{"formula": "SnAl2Te", "sg": "#122", "case": "in the unit cell of Al2SnSe", "xc": "DD-r2SCANH", "calculated lowest direct band-gap energy E_dir [eV]": 1.610}
{"formula": "AuAgTa6", "sg": "#200", "xc": "EAM (force field)", "lowest optical phonon frequency at Γ (imaginary shown as negative) [1/cm]": 68.79}
{"formula": "lead metastannate", "sg": "#148", "expt.": "PbSnO3 (Fd-3m): band gap = 2.8 eV (powder, UV-vis diffuse reflectance)", "xc": "r2SCAN+rVV10", "calculated lowest direct band-gap energy E_dir [eV]": 3.519}
{"formula": "PbHg3Te4", "sg": "Cm", "xc": "HSE06", "remark": "doubtful: it includes the strain energy of another functional's geometry", "energy per atom referenced to the Amm2 atomic arrangement [meV/atom]": 0.056}
{"formula": "Ta2RhPt", "sg": "Cmmm", "xc": "MACE-MPA-0 (machine-learned potential)", "GH [GPa]": 93.21, "E_VRH [GPa]": 249.0, "VRH Poisson's ratio": 0.336, "polycrystalline longitudinal sound velocity [km s⁻¹]": 4.716, "speed of sound (shear waves, polycrystal) [km s⁻¹]": 2.345, "Debye temperature (elastic) [K]": 309.9}
{"formula": "Pt5S8Se2", "sg": "#164", "case": "under 0.5 GPa", "xc": "rev-vdW-DF2", "average volume per atom [Å³/atom]": 18.3}
{"formula": "moly disulfide", "sg": "#166", "xc": "HSE06+D3(BJ)", "elastic stiffness c13 [GPa]": 23.46, "elastic stiffness c33 [GPa]": 91.64, "elastic stiffness c44 [GPa]": 38.34, "VRH Poisson's ratio": 0.140}
{"formula": "B7As3Sb4", "sg": "#146", "xc": "r²SCAN", "me* [m₀]": 0.29}
{"formula": "CdAlAg10", "sg": "#12", "xc": "r²SCAN", "minimum distance from Cd to its nearest neighbors [angstrom]": 2.915, "distance from cadmium to the furthest atom in its first coordination sphere [angstrom]": 2.967}
{"formula": "PdCuMg4Ge2", "sg": "#187", "case": "uniaxially strained by +1% along [1-100]", "xc": "r²SCAN", "mean density of states in a window of roughly ±0.2 eV centred on EF [states/eV per atom]": 0.323, "E(ε) − E(0) [meV/atom]": 0.280, "σ_uniaxial (tensile > 0) [GPa]": 0.619}
{"formula": "CrNb2Ti2N5", "sg": "#160", "xc": "HISS", "calculated band gap [eV]": 0.00}
{"formula": "AlPd6Hf", "sg": "#38", "xc": "PBEsol", "average volume per atom [Å³/atom]": 14.9}